Simulation summary

1. In5AlP4As2 (No. 6), neutral Al-on-P antisite defect (site 4 of 4), 24-atom host supercell: HSE06 hybrid DFT calculated largest energy gap near the Fermi level 0.387 eV, calculated HOMO-LUMO gap 0.000 eV
2. Zr4S7Se (No. 8), free-standing 2D crystal, 1 monolayer: r2SCAN+D3(BJ) formation energy from the elements -1.76 eV per atom
3. Ti2CN (P-1), P substituting for C (site 1 of 2), 1 in 6: r2SCAN+D3(BJ) density of electronic states g(E) within roughly 0.4 eV on either side of the Fermi level 0.333 states/eV per atom
4. CoPt5 intermetallic (No. 189), (10-10) surface plane, thickness t = 8.2 Å: DFT (PBEsol) vacuum work function 5.38 eV
5. ZrPd12Bi3 (P4/mmm), neutral Pd vacancy (site 3 of 5), 32-atom cell: HSE06 hybrid DFT (remark: doubtful: the average over energy may be far from the value at the Fermi level itself, and can even change the other way) density of electronic states g(E) within roughly 0.4 eV on either side of the Fermi level 0.415 states/eV per atom
6. Bi2PoSe2 (No. 160), free-standing 2D crystal, 1 monolayer: HSE06+D3(BJ) (remark: doubtful: it includes the strain energy of another functional's geometry) formation energy from the elements -0.21 eV per atom
7. Ba2N (R-3m), (10-11) surface, 16.8 Å film: SOGGA calculated VBM–CBM gap 0.00 eV; vs expt.: bulk Ba2N (R-3m): band gap 0 eV (metallic, no gap)
8. SrAuBi intermetallic (No. 187), (11-20) surface plane, thickness t = 9.5 Å: PET-OMat-S (machine-learned potential) surface formation energy 0.49 J/m²